{"compound": "Cs3TaO4", "space_group": "I-42m", "system": "(100) facet, 12.2 Å slab", "method": "r2SCAN", "surface formation energy [J/m2]": 0.2}
{"compound": "Bi2Se2Te", "space_group": "R3m", "method": "GW (G₀W₀@PBEsol)", "calculated Eg^dir [eV]": 0.634, "observed": "Bi2Se2Te (alloy, R-3m): band gap 0.25 eV (ARPES at 10-80 K)"}
{"compound": "TaTe2 (tantalum ditelluride)", "system": "bismuth-on-tantalum substitution in a sheet, 1 of 12 replaced", "method": "r2SCAN", "lattice parameter along the a axis [Å]": 3.752, "distance between the outermost atomic planes [Å]": 3.876, "mean dopant-site bond length (CN = 6) [Å]": 3.093, "per-atom area change ΔA/A0 [%]": 2.320}
{"compound": "Ag2MnSbSe4", "space_group": "Pmn21", "method": "HISS", "remark": "doubtful: the cells may be in different spin or electronic states, so their differences needn't come from the stated change", "largest on-site spin moment [μB]": 4.333}
{"compound": "Ga5P2Sb3", "space_group": "Imm2", "system": "(100) facet, 8.3 Å slab", "method": "HSE06", "calculated band-gap energy [eV]": 1.5, "observed": "GaP0.40Sb0.60 (alloy, zinc blende, F-43m): band gap 1.04 eV (film, 300 K, spectroscopic ellipsometry)"}
{"compound": "Ag2CO3 (silver(I) carbonate)", "space_group": "P-6", "system": "silicon-on-carbon substitution (site 1 of 3), 1 of 6 replaced", "method": "HSE06", "remark": "doubtful: it includes the strain energy of another functional's geometry", "substitution energy E_sub [eV]": -2.1}
{"compound": "alpha-gadolinium sesquisulfide", "system": "(001) facet, 7.5 Å slab", "method": "PBEsol", "EA [eV]": 5.1}
{"compound": "InGa5AsSb5", "space_group": "P3m1", "method": "HSE06", "calculated energy gap between occupied and unoccupied states [eV]": 0.038}
{"compound": "KNaRu2O6", "space_group": "C2/c", "system": "Sr substituting for K, 1 in 4", "method": "HSE06", "remark": "not the ground state", "substitution energy E_sub [eV]": -2.0}
{"compound": "La2PtPdP2", "space_group": "P-6m2", "system": "neutral hydrogen interstitial, 24 atoms/cell", "method": "HSE06", "density of states N(E) averaged over approximately EF ± 0.4 eV [states/eV per atom]": 0.183}
{"compound": "CaY2Zn2", "space_group": "P4/mbm", "system": "(101) facet, 11.8 Å slab", "method": "LDA", "density of states N(E) averaged over approximately EF ± 0.2 eV [states/eV per atom]": 1.259}
{"compound": "CdZnSSe", "space_group": "Pmn21", "system": "(110) facet, 14.0 Å slab", "method": "HISS", "calculated Eg^dir [eV]": 2.895, "observed": "Cd0.5Zn0.5S0.5Se0.5 (wurtzite, P63mc): band gap 2.43 eV (film, 300 K, optical transmission)"}
{"compound": "Ga2Se2Te", "space_group": "I41md", "system": "palladium-on-gallium substitution, 1 of 12 replaced", "method": "r2SCAN", "substitution energy E_sub [eV]": 2.5}
{"compound": "BaHfWN4", "space_group": "P21/m", "system": "(100) facet, 10.8 Å slab", "method": "mTASK", "ionization potential [eV]": 4.4}
{"compound": "Ag3Cu", "space_group": "P4/nmm", "system": "neutral copper interstitial, 32 atoms/cell", "method": "LDA", "density of states N(E) averaged over approximately EF ± 0.4 eV [states/eV per atom]": 0.273}
{"compound": "In3Ga5P2Sb6", "space_group": "Pmm2", "system": "neutral P vacancy (next to 4 Ga), 32-atom cell, from the pure elements", "method": "HSE06", "remark": "doubtful: it includes the strain energy of another functional's geometry", "defect formation energy [eV]": 2.4}
{"compound": "LiO (lithium peroxide)", "space_group": "Pnma", "system": "(010) facet, 9.8 Å slab", "method": "LDA", "remark": "doubtful: it includes the strain energy of another functional's geometry", "surface formation energy [J/m2]": 1.0}
{"compound": "HfZr4N", "space_group": "P-1", "system": "(110) facet, 11.1 Å slab", "method": "HSE03", "calculated band-gap energy [eV]": 0.0}
{"compound": "Co5Al", "space_group": "P-62m", "method": "PBEsol", "elastic stiffness constant C13 [GPa]": 118.0, "elastic stiffness constant C33 [GPa]": 392.5, "elastic stiffness constant C44 [GPa]": 75.32, "largest on-site spin moment [μB]": 1.435, "νH": 0.323, "polycrystalline longitudinal sound velocity [km/s]": 6.271}
{"compound": "SrNi4O8", "space_group": "R-3m", "method": "r2SCAN", "largest on-site spin moment [μB]": 1.670}
{"compound": "KLiSO4", "space_group": "P31c", "system": "Cd substituting for Li, 1 in 6", "method": "PBEsol", "total spin moment ms of the cell [μB]": 1, "largest on-site spin moment [μB]": 0.191}
{"compound": "MAX-phase Ta2GaC", "system": "tungsten-on-tantalum substitution, 1 of 16 replaced", "method": "PBEsol", "substitution energy E_sub [eV]": 1.1}
{"compound": "perovskite yttrium scandate", "system": "titanium-on-scandium substitution, 1 of 8 replaced", "method": "HSE06", "calculated largest Eg near the Fermi energy [eV]": 3.062, "calculated energy gap between occupied and unoccupied states [eV]": 2.624, "total spin moment ms of the cell [μB]": 1, "largest on-site spin moment [μB]": 0.734, "observed": "YScO3 (phase not stated): band gap 5.8 eV (film, co-sputtered on Ge)"}
{"compound": "PdNi5Se8", "space_group": "I-4m2", "system": "neutral palladium-on-nickel antisite (6-fold site), 28 atoms/cell", "method": "PBEsol", "density of states N(E) averaged over approximately EF ± 0.4 eV [states/eV per atom]": 0.583}